Q: What does r²SCAN+rVV10 give for Br1 Nb1 Te4 [No. 15]?
A: The ρ is 6.14 g/cm3, the energy above the convex hull of competing phases is 18 meV/atom and the atomization energy per atom is 3.46 eV/atom.

Task: estimate the r2SCAN meta-GGA result for MnNi6As [Fm-3m].
Answer: maximum on-site magnetic moment 3.56 μB, spontaneous magnetization 0.90 T, abs(P(EF)) 24 % and energy gain of the FM state over the most stable alternative spin configuration 38 meV per magnetic atom

Q: What does PBEsol+DMFT at 600 K, paramagnetic give for Ba1 Na1 Nb2 O6 [No. 123] (double counting: following, bands: pbesol, kelvin: 600)?
A: The paramagnetic DMFT band gap is 0.0 eV, the effective mass enhancement from dynamical mean-field theory is 1.15, the γ_DMFT per f.u. is 6.5 mJ/(mol K²), the largest long-lived local moment along one axis in paramagnetic DMFT is 0.10 μB and the largest equal-time local moment along one axis in DMFT is 1.42 μB.

Q: What does r²SCAN+rVV10 give for O1 Sb2 Sr4 [No. 139]?
A: The average volume per atom is 33.3 Å^3/atom.

Task: estimate the r2SCAN meta-GGA result for the half-Heusler ZrNiSn(210) surface (no spin).
Answer: surface energy 2.12 J/m2

Q: What does r²SCAN+rVV10 give for CsLiCdTe2 [I-4m2]?
A: The ρ is 5.06 g/cm3, the energy above the convex hull of competing phases is -48 meV/atom and the atomization energy per atom is 2.81 eV/atom.

Q: What does r²SCAN+rVV10 give for Mg1 Sb1 Y1 [No. 139]?
A: The G-modulus is 39.4 GPa and the modulus of elasticity in tension is 99 GPa.

Q: What does r2SCAN meta-GGA give for the Li1 Pr1 Sb1(111) surface [No. 129]?
A: The work function Φ is 3.30 eV.

Q: What does r²SCAN fit to orders give for Fe3 Sc2 Si1 [No. 194] (transition: Néel)?
A: The Néel temperature in the mean-field approximation from a fit to the energies of magnetic configurations is 1865 K, the Weiss temperature θ from a fit to spin-configuration energies is 1449 K, the spin-wave bandwidth from exchange constants fitted to magnetic orderings is 834 meV and the magnon speed from a fit to the energies of magnetic configurations is 47.9 km/s.

Task: estimate the r2SCAN meta-GGA result for Zr4MnCu [I422] (no spin).
Answer: ρ 7.02 g/cm3, atomization energy per atom 4.94 eV/atom and electronic density of states at the Fermi level N(EF) 1.299 per eV per atom

Task: estimate the AFQMC on cohesion (against r²SCAN) result for Al1 Si1 Te3 [No. 148].
Answer: auxiliary-field quantum Monte Carlo correction to the cohesive energy 0.10 eV/atom

Task: estimate the r²SCAN+U result for Ca1 Cu3 Ge4 O12 [No. 204].
Answer: ρ 6.30 g/cm3 and energy above the convex hull of competing phases 29 meV/atom

Q: What does r²SCAN+rVV10 give for the Li2 Mo3 S4(011) surface [No. 1]?
A: The surface energy is 0.86 J/m2.

Q: What does r²SCAN+rVV10 give for S7 Se1 [No. 15]?
A: The ρ is 2.44 g/cm3, the energy above the convex hull of competing phases is 12 meV/atom and the atomization energy per atom is 3.00 eV/atom.

Task: estimate the r2SCAN meta-GGA result for the (111) surface of InGaN2 [I-42d] (remark: may be polar).
Answer: surface energy 2.16 J/m2

Experimentally, Cu3 Si1 (phase not stated) has a formation enthalpy of -13.6 kJ/mol, or -0.0352 eV/atom.
Task: estimate the the RPA on formation and cohesion (on r²SCAN's orbitals) result for Cu3 Si1 [No. 194].
Answer: cohesive energy in the random-phase approximation 3.58 eV/atom and RPA formation energy -0.02 eV/atom

Task: estimate the r2SCAN meta-GGA result for Au3 Ga5 Sr2 [No. 72].
Answer: G-modulus 28 GPa and modulus of elasticity in tension 75 GPa

Q: What does HSE06 hybrid DFT give for kalistrontite (K₂Sr(SO₄)₂)?
A: The calculated band gap is 7.92 eV.

Measurements on La1 Si1 (Pnma) find a volume of 25.16 Å³/atom (diffraction).
Q: What does r2SCAN meta-GGA give for La1 Si1 [No. 63]?
A: The average volume per atom is 25.8 Å^3/atom.

Task: estimate the r²SCAN+U result for Ag3 O12 V4 [No. 1].
Answer: net spin moment 0.00 μ_B/atom

Task: estimate the r2SCAN meta-GGA result for C1 Cs1 F1 O2 [No. 11].
Answer: formation enthalpy -1.96 eV/atom

Q: What does HSE06 fit to orders give for La1 Mg1 O6 Ru1 Sr1 [No. 7] (transition: Néel)?
A: The molecular-field Néel point (HSE06 fit to ordered spin states) is 39 K, the θCW (HSE06, fit to magnetic configurations) is -100 K, the width of the magnon spectrum from mapping HSE06 energies of magnetic orders onto a spin model is 9 meV and the magnon velocity from HSE06 energy mapping is 5.6 km/s.

In the lab, Cu1 Ga1 Se4 Sn1 (tetragonal) shows a band gap of 1.42 eV.
Q: What does HSE06 hybrid DFT give for Cu1 Ga1 Se4 Sn1 [No. 82]?
A: The calculated band gap is 1.41 eV.

Task: estimate the r2SCAN meta-GGA result for NbAuAl2 [P4/mmm].
Answer: formation enthalpy -0.46 eV/atom

Q: What does r2SCAN meta-GGA give for K1 Ni1 S3 Ti1 [No. 11]?
A: The net spin moment is 0.00 μ_B/atom.

Q: What does r²SCAN+rVV10 give for Cd3Ga2Se6 [R3]?
A: The G-modulus is 15 GPa and the modulus of elasticity in tension is 41 GPa.

Task: estimate the r2SCAN meta-GGA result for the Al2 Mn1 Si1(101̄2) surface [No. 194].
Answer: work function Φ 4.23 eV

Q: What does r²SCAN+rVV10 give for Al1 Cu1 Te2 [No. 122]?
A: The average volume per atom is 27.0 Å^3/atom.

Q: What does r²SCAN+rVV10 give for the Au4 F5 Li1(301) surface [No. 79]?
A: The surface energy is 0.22 J/m2.

Task: estimate the G0W0 with spin-orbit coupling result for Ca2 O7 Ta2 [No. 4].
Answer: calculated band gap 5.63 eV

Q: What does HSE06 hybrid DFT give for Cd2Si2AsP3 [C2]?
A: The calculated band gap is 1.91 eV.

Q: What does r²SCAN+rVV10 give for the (0001) surface of gray As [R-3m]?
A: The surface energy is 0.25 J/m2.